Pb2FeGe2O7 [P-421m]; r2SCAN; net magnetization: 0.00 μ_B/atom
FeNiO5Ti [Amm2, orthorhombic]; PET-OMat-S (machine-learned potential); polycrystalline shear modulus in the Voigt-Reuss-Hill approximation: 52.57 GPa; Young's modulus (Voigt–Reuss–Hill average): 141.0 GPa; isotropic Poisson ratio (VRH): 0.341; speed of sound (longitudinal, polycrystalline): 7.042 km s⁻¹; transverse wave speed c_T in a polycrystalline solid: 3.458 km s⁻¹; θ_D from elastic constants: 513.0 K
O2SnZn [P4mm, tetragonal], at a pressure of 4.5 GPa; LDA; m_e*: 0.39 mₑ
ordered InSe0.5S0.5 [P3m1, trigonal]; PBE+D3(BJ); cell volume per atom: 27.4 Å^3/atom
hexagonal NiS, P63/mmc starting geometry; PBE; mass per unit volume: 5.631 g cm⁻³; average nearest-neighbour interatomic distance: 2.378 Å; length of lattice vector a: 3.451 Å; lattice constant c: 5.190 Å; shortest Ni nearest-neighbor distance: 2.378 Å [observed: density 5.5 g/cm³ (NiAs type), a = 3.43, c = 5.34 Å (NiAs type, high-temperature form)]
rutile GeO2, at a pressure of 5 GPa; PBE; cell volume per atom: 9.5 Å^3/atom [observed: GeO2 (P42/mnm) at ambient pressure: volume 9.22 Å³/atom (diffraction)]
FeNi7Pt6 [P4/mmm, tetragonal], same cell size and shape as Mn6FeNi7; PBE; electronic DOS in a window of about ±0.4 eV centered on the Fermi energy: 1.375 states/eV per atom; spin polarization near the Fermi level: -7.89 %; largest on-site spin moment: 2.766 Bohr magnetons
MoNbW [P3m1, trigonal]; PBE; mean Fermi speed: 7.666 10⁵ m/s
Hf2Pd [I4/mmm]; r2SCAN; cell volume per atom: 19.3 Å^3/atom [observed: volume 19.48 Å³/atom (diffraction)]
MgO6Sr2W [I4/m, tetragonal]; PBE; length of lattice vector a: 5.627 Å; lattice constant c: 8.052 Å; mass per unit volume: 6.245 g cm⁻³; average nearest-neighbour interatomic distance: 2.092 Å; shortest O–neighbor distance in the first coordination shell: 1.939 Å; distance from oxygen to the furthest atom in its first coordination sphere: 2.086 Å [observed: a = 5.588, c = 7.945 Å (295 K, powder diffraction)]
tetragonal perovskite BaO3Ti, -2.4% strain applied along the [110] axis; SevenNet-l3i5 (machine-learned potential); cell volume per atom: 13.4 Å^3/atom [observed: unstrained BaO3Ti (P4mm): volume 12.86 Å³/atom (diffraction)]
ordered Cs3SeI0.5Cl0.5 [P-6m2, hexagonal]; LDA; m_h* (harmonic average over directions): 2.690 mₑ
H4NbZr [R-3m, rhombohedral]; PET-OMat-S (machine-learned potential); cell volume per atom: 8.6 Å^3/atom
MnPS3 [C2/m, monoclinic]; r2SCAN; largest on-site spin moment: 4.388 Bohr magnetons [observed: ordered moment 4.43 μB (monoclinic layered, antiferromagnetic, for Mn, neutron powder diffraction)]
PdPt3 [Pm-3m]; PBEsol; mass per unit volume: 19.33 g cm⁻³; average nearest-neighbour interatomic distance: 2.759 Å; length of lattice vector a: 3.902 Å; average Pt-site bond length (12 nearest neighbors): 2.759 Å
cubic SrTiO3 [Pm-3m], -4.5% biaxial strain in the (111) plane; RPBE; m_h* (harmonic average over directions): 1.153 mₑ
AgY [Cmcm, orthorhombic]; PET-MAD-S 1.6 (machine-learned potential); B_0: 63 GPa [observed: AgY (Pm-3m): bulk modulus 70.1 GPa (single crystal, from measured single-crystal elastic constants)]
CuMgO2 [Pmn21, orthorhombic]; SevenNet-0 (machine-learned potential); cell volume per atom: 12.0 Å^3/atom
C6Ta4TiW [C2/m, monoclinic], biaxially strained by +1.2% in the (100) plane; r2SCAN; distance from tungsten to the furthest atom in its first coordination sphere: 2.255 Å; ε_⊥ (normal to the (100) plane): -0.826 %
ordered Ge0.5Si0.5C [P3m1, trigonal], +3.6% biaxial strain in (11-20), no Poisson relaxation; PBEsol (remark: doubtful); strain energy E_s: 44.53 meV/atom
PtS4Zr [P2/m, monoclinic]; PET-OMAD-S+D3(BJ) (machine-learned potential); cell volume per atom: 18.4 Å^3/atom
Ba3HfSn2O9 [Pmmm], on the lattice of Ba3HfTi2O9; r2SCAN; computed bandgap energy: 3.00 eV
MoW5 [Cmmm, orthorhombic]; PBEsol; electronic DOS in a window of about ±0.2 eV centered on the Fermi energy: 0.508 states/eV per atom
Cs2S6TaV [Fm-3m, cubic]; PET-OMAD-S (machine-learned potential); cell volume per atom: 21.6 Å^3/atom
α-Zr [P63/mmc, hexagonal]; AM05 (remark: doubtful: it includes the strain energy of another functional's geometry); energy relative to bcc: -63.26 meV/atom
ordered MoSe0.5Te1.5 [P3m1, trigonal], +1% strain applied along the [11-20] axis; PET-MAD-S 1.6+D3(BJ) (machine-learned potential); min. optical phonon freq. at Γ (imag. as negative): 22.77 cm⁻¹
Ba2NbO6V [P4/mmm, tetragonal], +1.5% strain applied along the [001] axis; MS2; computed bandgap energy: 0.00 eV
O2Si [Cc, monoclinic], -4.5% strain applied along the [100] axis; PBEsol; length of lattice vector a: 4.856 Å; lattice constant c: 8.454 Å; mass per unit volume: 2.201 g cm⁻³; average nearest-neighbour interatomic distance: 1.617 Å; shortest Si–neighbor distance in the first coordination shell: 1.614 Å; distance from silicon to the furthest atom in its first coordination sphere: 1.624 Å [observed: O2Si (Cc): a = 18.49, b = 4.991 Å (single crystal, single-crystal X-ray diffraction, on the paper's own axes); unstrained O2Si (tridymite, Cc): density 2.3 g/cm³]
AlAs3Ga5P3 [Pmm2, orthorhombic]; GFN1-xTB (tight binding); B_0: 59 GPa
CNTi2 [P4/mmm, tetragonal], -0.8% strain applied along the [100] axis; GFN1-xTB (tight binding) (remark: without LO-TO splitting); highest optical phonon frequency at Γ: 498 cm⁻¹
1T-HfSe2 [P-3m1], +1.5% biaxial strain in the (0001) plane; PBE+D3(BJ); strain energy E_s: 3.988 meV/atom; ⟨σ_∥⟩ (tension positive): 1.997 GPa
Al3As5Ga3N [Pmm2, orthorhombic]; optB88-vdW; m_h* (harmonic average over directions): 0.140 mₑ